Computed values

## lonsdaleite Si, +2.4% strain along the [112̄0] axis, no transverse cell relaxation
HSE06 results
calculated smallest direct gap: 1.400 eV
experiment: unstrained Si (Fd-3m): smallest direct gap 3.4 eV (300 K)

## antifluorite Na2S in Fm-3m, at 3 GPa
GW (G₀W₀@PBE) results
calculated smallest direct gap: 4.597 eV

## cubic BAs in F-43m, +1.6% uniaxial strain along [001]
HSE06@PBE results
calculated smallest direct gap: 3.986 eV
experiment: unstrained BAs (F-43m): smallest direct gap 4.12 eV (298 K, ellipsometry)

## ordered ZnS₀.₅Se₀.₅ in P3m1, #156, -0.5% (0001) biaxial strain
HSE06@PBE results
calculated smallest direct gap: 2.645 eV

## Cs₂NaYCl₆ in Fm3̄m, #225
r2SCAN+rVV10 results
calculated smallest direct gap: 5.629 eV

## ZnO in F4̄3m, #216, ε_[001] = -1%, uniaxial
GLLB-SC results
calculated smallest direct gap: 2.159 eV
experiment: unstrained ZnO (zinc blende, F-43m): band gap 3.27 eV

## GaN, at p = 6 GPa
HSE06@PBE results
calculated smallest direct gap: 3.439 eV
experiment: GaN (wurtzite, P63mc) at ambient pressure: band gap 3.4 eV (at Γ)

## α-LiGaO₂ in R3̄m, #166
GW (G₀W₀@PBE) results
calculated smallest direct gap: 6.355 eV
experiment: LiGaO2 (Pna21): band gap 5.6 eV (powder, optical band gap)

## rhombohedral AlF₃, -3% (0001) biaxial strain
PBEsol+D3 results
calculated smallest direct gap: 7.843 eV
experiment: unstrained AlF3 (R-3c): band gap 11.0 eV (approximate value)

## zincblende CdS in F4̄3m, #216
PBE results
calculated smallest direct gap: 1.037 eV
experiment: band gap 2.42 eV (sphalerite, 298 K)

## AlN, at p = 2 GPa
LDA results
calculated smallest direct gap: 4.287 eV
experiment: AlN (2H, P63mc) at ambient pressure: band gap 6.2 eV (300 K)

## c-BN, at p = 4 GPa
HSE06@PBE results
calculated smallest direct gap: 10.67 eV
experiment: BN (hexagonal (layered), P63/mmc): smallest direct gap 6.42 eV (film, 300 K, photocurrent excitation spectroscopy)

## KLiTe in P4/nmm, #129, ε_[001] = +2%, uniaxial
vdW-DF-cx results
calculated smallest direct gap: 2.495 eV

## ordered Mg₀.₅Cd₀.₅Se in P3m1, #156
GLLB-SC results
calculated smallest direct gap: 2.697 eV

## ordered In₀.₅Al₀.₅Sb in P4̄m2, #115
LAK results
calculated smallest direct gap: 0.780 eV

## hexagonal LaCl₃ in P6₃/m, #176, -4.5% (0001) biaxial strain
HSE06 results
calculated smallest direct gap: 6.019 eV
experiment: unstrained LaCl3 (P63/m): band gap 7.0 eV

## NaCl, ε_[110] = +1.6%, uniaxial
GW (G₀W₀@PBE) results
calculated smallest direct gap: 7.990 eV
experiment: unstrained NaCl (rock salt, Fm-3m): band gap 8.75 eV (mostly low-temperature values)

## α-quartz SiO₂, ε_[0001] = +3.6%, uniaxial
HSE06@PBE results
calculated smallest direct gap: 7.851 eV
experiment: unstrained SiO2 (P42/mnm): optical gap 8.75 eV (single crystal, 290 K, optical absorption threshold)

## ordered Cd₀.₅Zn₀.₅Te in P3m1, #156, using the HgZnTe₂ cell parameters
r2SCANh results
calculated smallest direct gap: 1.836 eV

## Ga2AlAs3 in I-4m2
LDA results
calculated smallest direct gap: 0.870 eV

## rutile MgF₂, at p = 2 GPa
PBEsol results
calculated smallest direct gap: 7.008 eV
experiment: MgF2 (P42/mnm) at ambient pressure: optical gap 11.8 eV (single crystal)

## antifluorite K₂Se
GW (G₀W₀@PBEsol) results
calculated smallest direct gap: 3.859 eV

## α-GeTe in R3m, +2% biaxial strain in the (11-20) plane
PBE0@PBE results
calculated smallest direct gap: 1.381 eV

## GaAl₂N₃ in I4/mmm, #139, -0.75% (100) biaxial strain
PBE0@PBE results
calculated smallest direct gap: 5.574 eV
experiment: GaAl2N3 (alloy, P63mc): band gap 4.87 eV (film, optical transmittance and reflectance)

## KMgH₃ in Pm3̄m, #221, ε_[111] = -2.25%, uniaxial
PBE+D3(BJ) results
calculated smallest direct gap: 4.754 eV

## rhombohedral Al4C3 in R-3m
revPBE results
calculated smallest direct gap: 1.979 eV

## zinc-blende AlP in F-43m
WC results
calculated smallest direct gap: 3.104 eV
experiment: smallest direct gap 3.62 eV (experimental value from Madelung's handbook)

## BAl₂As₃ in P3m1, #156
PBEsol results
calculated smallest direct gap: 0.381 eV

## ordered AlSe₀.₅S₀.₅ in R3m, #160, using the Ga₂SeS cell parameters
HSE06@PBE results
calculated smallest direct gap: 2.846 eV

## cubic KTaO₃, -4.5% strain along the [001] axis, no transverse cell relaxation
GW (G₀W₀@PBE) results
calculated smallest direct gap: 3.966 eV
experiment: unstrained KTaO3 (Pm-3m): smallest direct gap 4.35 eV (single crystal, spectroscopic ellipsometry)

## ordered Ge₀.₅Si₀.₅C in P6̄m2, #187, ε_[11̄00] = -2%, uniaxial
r2SCAN+D3(BJ) results
calculated smallest direct gap: 1.979 eV

## In₂AlN₃ in P3̄m1, #164, ε_[0001] = +1.2%, uniaxial
PBEsol results
calculated smallest direct gap: 1.030 eV